Calculated properties

LDA gives cubic CdO (Pm-3n) a calculated band gap of 0.2 eV. When CdO (Fm-3m) is measured, the optical gap is 2.5 eV. GGA-PBEsol gives cubic PbScBa6O2 (Fm-3m) (remark: doubtful: the average over energy may be far from the value at the Fermi level itself, and can even change the other way) a density of states within about 0.4 eV of the Fermi level of 1.081 states/eV per atom. BLYP gives tetragonal WRh2O6 (001) (P42/mnm) (13.5 Å slab) a density of states within about 0.2 eV of the Fermi level of 0.436 states/eV per atom. r²SCAN-L gives monoclinic Al3Ga2Zn2 (C2/m) a density of states within about 0.2 eV of the Fermi level of 0.370 states/eV per atom. GGA-PBEsol predicts that a (110) thin film of HgGd (thickness ~13 Å, La replacing the outermost Gd atoms) has a density of states within about 0.2 eV of the Fermi level of 1.143 states/eV per atom, a spin polarisation near the Fermi level of 6.00 % and a largest spin moment on one atom of 7.205 μB. GGA-PBEsol predicts that orthorhombic GaCo5B2 (Immm) has a density of states within about 0.4 eV of the Fermi level of 0.921 states/eV per atom, a spin polarisation near the Fermi level of -35.79 %, a shear modulus (Hill average) of 98.64 GPa, a Young's modulus (Hill average) of 260.2 GPa, a largest spin moment on one atom of 1.450 μB and a Poisson's ratio (Hill average) of 0.319. GGA-PBEsol gives Ga substituting for Ge in a sheet of Ge2PtSe2Te2 (1 in 10) (remark: doubtful) a net spin moment of the cell of 0.372 μB and a largest spin moment on one atom of 0.021 μB. GGA-PBEsol predicts that Au replacing Cd in rhombohedral HgCd2O3 (R-3m) (1 out of 8) has a density of states within about 0.4 eV of the Fermi level of 0.115 states/eV per atom. GGA-PBEsol gives monoclinic RhAsP (P21/c) an energy of formation of -0.7 eV/atom. r²SCAN gives antifluorite K2Po (111) (14.3 Å slab) a surface energy of 0.2 J/m2. GAM gives monoclinic TiRbSe2 (001) (C2/c) (8.3 Å slab) (remark: doubtful: it includes the strain energy of another functional's geometry) a surface energy of 0.5 J/m2. PBEsol+DMFT predicts that Hg replacing Cu in elpasolite CuNaK2F6 (1 out of 4) has a largest lasting moment of a d shell in the paramagnet of 1.794 μB and a largest instantaneous moment of a d shell of 1.842 μB. AM05 predicts that neutral Cu in an interstitial position in trigonal PbLaSbO6 (P312) (pure-element reservoirs, 27-atom supercell) (remark: doubtful: it includes the strain energy of another functional's geometry) has a defect formation energy of 1.5 eV. HSE predicts that tetragonal HgCdTe2 (110) (I-42d) (13.8 Å slab) has an ionization energy of 5.5 eV. r²SCAN gives F replacing O (site 4 of 4) in monoclinic MgO8Cl2 (P21/c) (1 out of 32) a net spin moment of the cell of 1 μB and a largest spin moment on one atom of 0.236 μB. PBEsol0 gives a neutral La monovacancy in monoclinic LaKGeS4 (P21) (28-atom simulation cell) a calculated widest gap near the Fermi level of 2.856 eV, a net spin moment of the cell of 1 μB and a largest spin moment on one atom of 0.161 μB. Experimentally, undoped LaKGeS4 (P21) has a band gap of 3.34 eV. rev-vdW-DF2 predicts that Mo replacing Bi in trigonal BiPd2Te3 (P-3m1) (1 out of 6) has a density of states within about 0.4 eV of the Fermi level of 0.556 states/eV per atom. r²SCAN+SOC gives orthorhombic WNb2Si6 (C222) (remark: doubtful: it includes the strain energy of another functional's geometry) an energy of formation of -0.4 eV/atom. EAM (force field) predicts that tetragonal Au2WTa5 (P-4m2) has a bulk modulus of 200 GPa. r²SCAN predicts that hexagonal CoRu2 (11-20) (P-6m2) (4.0 Å slab) has a work function of 4.3 eV. GGA-PBEsol gives cubic ZrHf3O (Pm-3m) a volume of 18 Å³/atom. HSE gives a neutral Ga-on-Tl antisite in tetragonal GaTlLi2Se4 (I-4) (64-atom simulation cell) a calculated widest gap near the Fermi level of 2.238 eV and a calculated gap between filled and empty levels of 2.238 eV. MACE-MPA-0 (machine-learned potential) gives triclinic CaSrGe4O10 (P1) a shear modulus (Hill average) of 33.40 GPa, a Young's modulus (Hill average) of 92.11 GPa, a highest zone-centre vibration of the computed cell of 785.0 cm⁻¹, a Poisson's ratio (Hill average) of 0.379, a longitudinal speed of sound in a polycrystal of 5.897 km/s and a transverse speed of sound in a polycrystal of 2.606 km/s. OFR2 gives neutral H in an interstitial position in monoclinic Cr2La2C3 (C2/m) (28-atom simulation cell) a density of states within about 0.4 eV of the Fermi level of 0.683 states/eV per atom. r²SCAN predicts that tetragonal AgIrTi4 (P4/mmm) has a volume of 16 Å³/atom. MACE-MPA-0 (machine-learned potential) gives monoclinic V2Sc2O7 (010) (C2/m) (13.3 Å slab) a surface energy of 1.2 J/m2. GGA-PBEsol gives the (100) surface of KGdPdO3 (C2/m) (6.3 Å film) an electron affinity of 2.7 eV. HISS+SOC predicts that rhombohedral UCaO4 has a calculated band gap of 4.4 eV. GGA-PBEsol gives Sn replacing Y in cubic YB6 (Pm-3m) (1 out of 8) a substitution energy of 4.4 eV. HSE predicts that orthorhombic Mo2NbTa4 (Cmmm) has an energy of formation of 0.0 eV/atom. SOGGA gives orthorhombic Zn2MgO3 (110) (C2221) (8.6 Å slab) (remark: doubtful: it includes the strain energy of another functional's geometry) a surface energy of 1.8 J/m2. r²SCAN predicts that rhombohedral Au3Sc4Ge (R-3m) (remark: doubtful: the average over energy may be far from the value at the Fermi level itself, and can even change the other way) has a density of states within about 0.4 eV of the Fermi level of 0.680 states/eV per atom.